Computed values

With SevenNet-l3i5 (machine-learned potential), we obtain for the (0 0 1) surface of monoclinic HfO<sub>2</sub> [P2<sub>1</sub>/c, monoclinic] (7.8 Å thin film) a specific surface energy of 1.22 J m-2.

With PBE, we obtain for Sb-site As (next to 2 Ga and 2 In) in ordered In<sub>0.5</sub>Ga<sub>0.5</sub>Sb [P1, triclinic] (1-in-18 replacement) a calculated HOMO-LUMO energy gap ΔE<sub>HL</sub> of 0.034 eV.

With r2SCAN+rVV10, we obtain for ZrSnSe<sub>4</sub> [C2/m, monoclinic] a formation energy of -0.95 eV per atom.

With PBE, we obtain for a neutral Si-on-C antisite (site 5 of 6) in TaSiC2 [P3m1] (36-atom cell, from the pure elements) (remark: doubtful: it includes the strain energy of another functional's geometry) a formation enthalpy of 2.46 eV.

With PBE, we obtain for a neutral Al self-interstitial in Al<sub>2</sub>NP [P3m1, trigonal] (36 atoms/cell) a maximum atomic displacement in the host lattice of 1.123 Å.

With SevenNet-l3i5 (machine-learned potential), we obtain for Hf<sub>3</sub>SiO<sub>8</sub> [Immm, orthorhombic] an alloy formation enthalpy from the P42/mnm parent compounds SiO<sub>2</sub> and HfO<sub>2</sub> of 94.59 meV per atom.

Calculations on a 2D form of ordered ZrNCl<sub>0.75</sub>Br<sub>0.25</sub> with r2SCAN yield a calculated widest gap in the density of states around E<sub>F</sub> of 2.246 eV and a calculated HOMO-LUMO energy gap ΔE<sub>HL</sub> of 2.246 eV.

Calculations on the (0 0 1) surface of beta-MnB (6.1 Å thin film) with vdW-DF-C09 yield a density of states N(E) averaged over approximately E<sub>F</sub> ± 0.2 eV of 0.790 states/eV per atom, a spin polarization ratio near the Fermi energy of 28.54 % and a maximum local spin moment of 2.283 Bohr magnetons.

With PBEsol, we obtain for the (1 1 1) surface of Be<sub>3</sub>Mn [Pm-3m, cubic] (11.2 Å thin film) a net magnetic moment μ of 0.09 Bohr magnetons per atom.

Calculations on SnGe<sub>2</sub>O<sub>6</sub> [C2/c, monoclinic] with MACE-MPA-0 (machine-learned potential) yield an average volume per atom of 13.9 Å³/atom.

Calculations on In substituting for Cd (site 6 of 6) in Cd6S3SeTe2 [P3m1] (1 in 18) with LDA (remark: doubtful) yield a total spin magnetic moment of the cell of 0.357 Bohr magnetons and a maximum local spin moment of 0.043 Bohr magnetons.

With PET-OMAD-S (machine-learned potential), we obtain for ordered In<sub>0.4</sub>Ga<sub>0.2</sub>Al<sub>0.4</sub>As<sub>0.2</sub>Sb<sub>0.8</sub> [C2, monoclinic] a polycrystalline shear modulus in the Voigt-Reuss-Hill approximation of 24.29 GPa, a Young's modulus E in the Hill approximation of 62.50 GPa, a maximum zone-centre phonon frequency ω<sub>max</sub> of the modelled cell of 322.1 cm-1, an alloy formation enthalpy from the Imm2 parent compounds Ga<sub>3</sub>Al<sub>2</sub>AsSb<sub>4</sub> and In<sub>3</sub>Al<sub>2</sub>AsSb<sub>4</sub> of 3.090 meV per atom, a Hill-averaged Poisson ratio of 0.286 and an empirical Vickers hardness estimate of 3.669 GPa.

Calculations on Sb<sub>4</sub>SeS<sub>3</sub>I<sub>4</sub> [Pm, monoclinic] with PET-OMat-S+D3(BJ) (machine-learned potential) yield a formation energy of -0.53 eV per atom.

Calculations on the (11-20) surface of Al2O3 [R3m] (7.5 Å film) with HSE06@PBE yield an IP of 8.04 eV.

Calculations on L10 FePd [P4/mmm] with AM05 yield a net magnetic moment μ of 1.66 Bohr magnetons per atom. Experimentally, Fe0.5Pd0.5 (alloy, Fm-3m) has a saturation moment per atom of 1.604 μB.

Calculations on MgZnCd<sub>4</sub>O<sub>6</sub> [P3m1, trigonal] with PBE+D4 (remark: doubtful: it includes the strain energy of another functional's geometry) yield an alloy formation enthalpy from the P3m1 parent compounds MgZn<sub>5</sub>O<sub>6</sub> and MgCd<sub>5</sub>O<sub>6</sub> of 20.38 meV per atom.